SnSi5 in I-4m2 by LDA → atomic volume 21.7 Å³/atom
Ag2Li2SeTe in P-6m2 by r2SCAN → atomic volume 21.2 Å³/atom
AlTi3 in P63/mmc by HSE06 → atomic volume 16.4 Å³/atom; vs measured: volume 16.72 Å³/atom (300 K, diffraction)
ordered Sn0.5Si0.125Ge0.375 in Cm by PBEsol → atomic volume 28.1 Å³/atom
Al2AgV in P4/mmm by rMS-RPBEl → atomic volume 15.3 Å³/atom
Ba4ZnCuO6 in C2/m by PBEsol → atomic volume 16.9 Å³/atom
Nb2W2GeSi7 in P4mm by optB86b-vdW → atomic volume 14.4 Å³/atom
CrV5 in Cmmm by PET-OMat-S (machine-learned potential) → atomic volume 13.1 Å³/atom
BeCN2 in I-4m2, -2% strain applied along the [001] axis by PET-OMat-S (machine-learned potential) → atomic volume 9.6 Å³/atom
ZrKCs2OH5 in I4mm, +1% strain applied along the [100] axis by r2SCAN → atomic volume 20.8 Å³/atom
TaSiC2 in P63mc by SevenNet-l3i5 (machine-learned potential) → atomic volume 12.4 Å³/atom
ZrSc2CaO6 in R3, under 2.5 GPa pressure by r2SCAN → atomic volume 12.3 Å³/atom
Ga2CdBa2O6 in C2/m by r2SCAN → atomic volume 16.1 Å³/atom
SnGeSeTe in P4mm, under 4.5 GPa pressure by HSE12s → atomic volume 25.7 Å³/atom
CrZr2N in R-3m by PET-OMat-S (machine-learned potential) → atomic volume 16.3 Å³/atom
ZnPdZr4 in P4/mmm by PBEsol → atomic volume 19.5 Å³/atom
SnC in P63mc by PET-OMat-S (machine-learned potential) → atomic volume 16.4 Å³/atom
Cd4SSe2Te in I-42m by PET-OMat-S (machine-learned potential) → atomic volume 30.4 Å³/atom
Ta3Pd2 in I4/mmm, +2% biaxial strain in the (001) plane by EAM (force field) → atomic volume 17.5 Å³/atom
MgZrIrIn in F-43m by TM → atomic volume 17.7 Å³/atom
LiH3SO in C2/m by rVV10 → atomic volume 11.6 Å³/atom
ordered Sn0.375Ge0.625 in P-4m2, +0.75% (110) biaxial strain by HISS → atomic volume 26.9 Å³/atom
Co4AlNb in F-43m by PBEsol → atomic volume 11.8 Å³/atom
spinel Ga2ZnO4 in Fd-3m by SCAN+rVV10 → atomic volume 10.3 Å³/atom